First-principles data

crystal & space group & observed & functional & remark & result \\
\hline
calcite-type MnCO3 & - & formation enthalpy = -895 kJ/mol (298 K) & vdW-DF2 & - & formation enthalpy -1.6 eV atom⁻¹ \\
zinc-blende HgTe & - & volume = 33.85 Å³/atom (diffraction) & rev-vdW-DF2 & - & V/N 36 Å^3/atom \\
zinc indium sulfide (Zn2In2S5) & R3m, #160 & band gap = 2.5 eV (IIIa, 300 K, direct, E perpendicular to c, reflection) & optB88-vdW & - & calculated band gap Eg 0.0 eV \\
KF & Fm-3m & refractive index = 1.361 (NaCl type, at 589 nm, 291 K) & revPBE+D3 & of the electrons alone, at long wavelengths & refractive index (RI) 1.39; n_max − n_min 0.000 \\